First-principles data

| Formula | Symmetry | Case | Theory | Remark | Result | experimental value |
|---|---|---|---|---|---|---|
| HfS3 | P21/m | [010] axis strained uniaxially by -1.5% | DD-PBE0 | - | calculated minimum direct band gap 1.840 eV | HfS3 (monoclinic ZrSe3-type, P21/m): smallest direct gap 2.3 eV (nanostructure, UV-vis-NIR absorption) |
| MgTiZnGa | Pmmm | - | DFT (PBEsol) | - | room-temperature resistivity 13.8 μΩ cm | - |
| SrMgZn2H4F4 | Cmmm | - | DFT (r2SCAN) | doubtful: the cell and its end members may not have kept one structure | formation energy referenced to the Cmmm phases of SrMgZn2F8 and SrMgZn2H8 -19.65 meV per atom | - |
| Hf2TiCN2 | I4/mmm | - | DFT-LDA | - | D(E) averaged from about 0.2 eV below to about 0.2 eV above E_F 0.270 states/eV per atom | - |
| Ni3Sn | P63/mmc | -0.8% biaxial strain in the (0001) plane | hybrid DFT (HSE06) | without LO-TO splitting | highest phonon wavenumber at q = 0 (without LO–TO splitting) 268 1/cm | - |
| ZrGe4SiN8 | R3m | - | mBJ | - | m_e* 0.28 m_0 | - |
| Ga5BSb6 | Pmm2 | - | DFT (r2SCAN) | without LO-TO splitting | highest phonon wavenumber at q = 0 (without LO–TO splitting) 518 1/cm | - |
| NiZn2 | P-3m1 | - | DFT (r2SCAN) | without LO-TO splitting | highest phonon wavenumber at q = 0 (without LO–TO splitting) 248 1/cm | - |
| HfTi3Ga2N2 | P3m1 | - | DFT (PBEsol) | - | elastic stiffness constant C33 296.6 GPa; elastic stiffness constant C44 126.7 GPa; ν (Hill average) 0.223; polycrystalline P-wave velocity 6.498 km/s; transverse wave speed c_T in a polycrystalline solid 3.880 km/s; Debye temperature Θ_D from the average sound velocity 539.4 K | - |
| MgZn5Te6 | P3m1 | - | DFT (r2SCAN) | - | lowest ω_opt(Γ) (< 0 if imaginary) 24.11 1/cm; mean high-frequency relative permittivity 7.258; n_avg (long-wavelength limit, mean over directions) 2.694 | - |
| NbPdAl | P63/mmc | - | hybrid DFT (HSE06) | - | D(E) averaged from about 0.2 eV below to about 0.2 eV above E_F 0.545 states/eV per atom; G_H 50.61 GPa; polycrystalline Young's modulus (Hill) 138.3 GPa; elastic stiffness constant C11 284.2 GPa; elastic stiffness constant C12 132.6 GPa; elastic stiffness constant C13 123.6 GPa | - |
| AgCuZnSiSe4 | I-4 | -0.5% biaxial strain in the (100) plane | HSE12 | - | V/N 22.8 Å³/atom | - |
| Rh2CuAl5 | Pm | - | MACE-MPA-0 (machine-learned potential) | - | V/N 14.2 Å³/atom | - |
| Ti5TaSb2 | P-4m2 | - | mBEEF | - | E_f -0.40 eV per atom | - |
| Rb2SeBr4 | I4/mmm | under biaxial strain of +2% in the (110) plane | DFT (r2SCAN) | - | V/N 39.4 Å³/atom | - |
| Pb2AlNbO6 | Fm-3m | - | DFT (PBEsol) | without LO-TO splitting | highest phonon wavenumber at q = 0 (without LO–TO splitting) 805 1/cm | - |
| KTl2AlF6 | Fm-3m | - | DFT (r2SCAN) | - | directional harmonic mean hole mass ⟨1/m_h*⟩⁻¹ 1.180 m_0 | - |
| HfPt2Au | P4/mmm | - | optB88-vdW | - | E_f -0.71 eV per atom | - |
| Ca2PdO4 | Cmmm | - | DFT (PBEsol) | without LO-TO splitting | highest phonon wavenumber at q = 0 (without LO–TO splitting) 528 1/cm | - |
| TiV3Mo2C3 | P3m1 | - | MACE-MPA-0 (machine-learned potential) | - | E_f -0.41 eV per atom | - |
| ordered AuAlS1.5Se0.5 | C2 | - | MGGAC | - | m_e* 0.50 m_0 | - |
| FeAu5 | Cmmm | - | r²SCAN+rVV10 | - | D(E) averaged from about 0.2 eV below to about 0.2 eV above E_F 0.431 states/eV per atom; degree of spin polarisation around E_F -42.33 %; largest atomic spin magnetic moment 3.412 μ_B | - |
| ordered Ta0.6Nb0.4 | R-3m | - | DFT-LDA | - | D(E) averaged from about 0.2 eV below to about 0.2 eV above E_F 1.269 states/eV per atom | - |
| NbVW | I4mm | - | DFT (r2SCAN) | - | D_calc 11.57 g/cc; average distance from each atom to its closest neighbor 2.689 Å; unit-cell parameter a 3.140 Å; c 9.539 Å; average Nb-site bond length (8 nearest neighbors) 2.772 Å | - |